Simulation summary

At the r2SCAN+rVV10 level, BaCa3Se4 (P4/mmm) shows a linear pressure coefficient of Eg of -50.7 meV/GPa, a calculated V(dE_g/dV) of 2.46 eV, a calculated aV (lowest direct gap) of 2.46 eV and a bulk modulus of elasticity of 48.5 GPa.
At the r2SCAN+rVV10 level, orthorhombic Bi2OS2 (Ibam) shows a linear pressure coefficient of Eg of -99.5 meV/GPa, a calculated V(dE_g/dV) of 4.99 eV, a calculated aV (lowest direct gap) of 0.21 eV and a bulk modulus of elasticity of 50.1 GPa.
According to r2SCAN+rVV10, orthorhombic CoCsHoSe3 (Cmcm) (remark: 4f levels left out; 4f moments left out) has a linear pressure coefficient of Eg of -36.2 meV/GPa, a calculated V(dE_g/dV) of 1.05 eV, a calculated aV (lowest direct gap) of 1.05 eV, a volume scaling exponent of the magnetic moment of 0.14 and a bulk modulus of elasticity of 28.9 GPa.
According to r2SCAN+rVV10, monoclinic Ca5MnSe6 (C2/m) has a linear pressure coefficient of Eg of -52.6 meV/GPa, a calculated V(dE_g/dV) of 2.97 eV, a calculated aV (lowest direct gap) of 3.05 eV, a volume scaling exponent of the magnetic moment of 0.02 and a bulk modulus of elasticity of 56.5 GPa.
When AlLaO3 (rhombohedral perovskite, R-3c) is measured, the bulk modulus is 177 GPa (XRD). At the r²SCAN level, orthorhombic AlLaO3 (Imma) shows a linear pressure coefficient of Eg of -1.0 meV/GPa, a calculated V(dE_g/dV) of 0.21 eV, a calculated aV (lowest direct gap) of 0.90 eV and a bulk modulus of elasticity of 201 GPa.
According to r2SCAN+rVV10, Sr4As2Se (Fd-3m) has a linear pressure coefficient of Eg of -9.5 meV/GPa, a calculated V(dE_g/dV) of 0.31 eV, a calculated aV (lowest direct gap) of 0.31 eV and a bulk modulus of elasticity of 32.6 GPa.
According to r²SCAN, hexagonal AuO2Sc (P63/mmc) has a linear pressure coefficient of Eg of -8.2 meV/GPa, a calculated V(dE_g/dV) of 1.17 eV, a calculated aV (lowest direct gap) of 2.65 eV and a bulk modulus of elasticity of 142 GPa.
At the r²SCAN level, weberite-type O7Sm3Ta (C2221) (remark: 4f levels left out) shows a linear pressure coefficient of Eg of 1.5 meV/GPa, a calculated V(dE_g/dV) of -0.21 eV, a calculated aV (lowest direct gap) of -2.54 eV and a bulk modulus of elasticity of 138 GPa.
According to r2SCAN+rVV10, orthorhombic As2GeK2 (Ibam) has a linear pressure coefficient of Eg of -2.9 meV/GPa, a calculated V(dE_g/dV) of 0.07 eV, a calculated aV (lowest direct gap) of 0.38 eV and a bulk modulus of elasticity of 24.1 GPa.
At the r2SCAN+rVV10 level, orthorhombic BaMnS4Sn (Fdd2) shows a linear pressure coefficient of Eg of -19.6 meV/GPa, a calculated V(dE_g/dV) of 0.72 eV, a calculated aV (lowest direct gap) of 0.55 eV, a volume scaling exponent of the magnetic moment of 0.04 and a bulk modulus of elasticity of 36.5 GPa.
At the r2SCAN+rVV10 level, monoclinic Rb2Mn2C12O12·2H2O (P21/c) shows a linear pressure coefficient of Eg of -132 meV/GPa, a calculated V(dE_g/dV) of 5.40 eV, a volume scaling exponent of the magnetic moment of 0.03 and a bulk modulus of elasticity of 41.0 GPa.
According to r²SCAN, hexagonal O2SY2 (P63/mmc) has a linear pressure coefficient of Eg of 17.8 meV/GPa, a calculated V(dE_g/dV) of -2.27 eV, a calculated aV (lowest direct gap) of -2.51 eV and a bulk modulus of elasticity of 127 GPa.
According to r²SCAN, monoclinic ClHg2P3 (C2/c) has a linear pressure coefficient of Eg of -6.6 meV/GPa, a calculated V(dE_g/dV) of 0.35 eV, a calculated aV (lowest direct gap) of -1.84 eV and a bulk modulus of elasticity of 53.4 GPa.
At the r2SCAN+U level, Ni2PdO4 (Cmmm) shows a linear pressure coefficient of Eg of -9.9 meV/GPa, a calculated V(dE_g/dV) of 1.40 eV, a calculated aV (lowest direct gap) of 0.30 eV, a volume scaling exponent of the magnetic moment of 0.10 and a bulk modulus of elasticity of 141 GPa.
According to r2SCAN+rVV10, monoclinic LaS3Y (P21/m) has a linear pressure coefficient of Eg of -47.1 meV/GPa, a calculated V(dE_g/dV) of 3.48 eV, a calculated aV (lowest direct gap) of 3.48 eV and a bulk modulus of elasticity of 73.9 GPa.
At the r2SCAN+U level, triclinic Ba2Cl2NiO10Te4 (P-1) shows a linear pressure coefficient of Eg of -28.4 meV/GPa, a calculated V(dE_g/dV) of 1.06 eV, a calculated aV (lowest direct gap) of 0.98 eV, a volume scaling exponent of the magnetic moment of -0.03 and a bulk modulus of elasticity of 37.4 GPa.
According to r²SCAN, skutterudite Co2Ge3Te3 (R-3) has a linear pressure coefficient of Eg of 5.8 meV/GPa, a calculated V(dE_g/dV) of -0.53 eV, a calculated aV (lowest direct gap) of -2.12 eV and a bulk modulus of elasticity of 91.8 GPa.
At the r2SCAN+rVV10 level, monoclinic C6H6NO6PZn (P21/m) shows a linear pressure coefficient of Eg of -79.9 meV/GPa, a calculated V(dE_g/dV) of 1.93 eV, a calculated aV (lowest direct gap) of 1.58 eV and a bulk modulus of elasticity of 24.1 GPa.
According to r²SCAN, orthorhombic CaFS (Cmce) has a linear pressure coefficient of Eg of -9.2 meV/GPa, a calculated V(dE_g/dV) of 0.64 eV, a calculated aV (lowest direct gap) of -0.61 eV and a bulk modulus of elasticity of 70.1 GPa.
Experimentally, O3SiZn (R-3) has a bulk modulus of 216 GPa (powder, static compression to 12 GPa). According to r²SCAN, O3SiZn ilmenite has a linear pressure coefficient of Eg of 53.0 meV/GPa, a calculated V(dE_g/dV) of -11.1 eV, a calculated aV (lowest direct gap) of -11.3 eV and a bulk modulus of elasticity of 210 GPa.
According to r2SCAN+U, rhombohedral F6MgNi (R-3) has a linear pressure coefficient of Eg of 17.6 meV/GPa, a calculated V(dE_g/dV) of -0.74 eV, a calculated aV (lowest direct gap) of -0.74 eV and a bulk modulus of elasticity of 42.0 GPa.
According to r²SCAN, CaMg2S3 (P-3m1) has a linear pressure coefficient of Eg of -30.5 meV/GPa, a calculated V(dE_g/dV) of 2.21 eV, a calculated aV (lowest direct gap) of 1.24 eV and a bulk modulus of elasticity of 72.7 GPa.
At the r²SCAN level, monoclinic BCu3O5 (P21/c) shows a linear pressure coefficient of Eg of -16.8 meV/GPa, a calculated V(dE_g/dV) of 1.07 eV, a calculated aV (lowest direct gap) of 0.71 eV, a volume scaling exponent of the magnetic moment of -0.81 and a bulk modulus of elasticity of 63.8 GPa.
In the lab, MoSi2 (tetragonal, I4/mmm) shows a bulk modulus of 188.7 GPa (298 K, sample density 5.966 g/cm3, about 95% dense). According to r²SCAN, β-MoSi2 has a linear pressure coefficient of Eg of -1.9 meV/GPa, a calculated V(dE_g/dV) of 0.43 eV, a calculated aV (lowest direct gap) of -1.13 eV and a bulk modulus of elasticity of 221 GPa.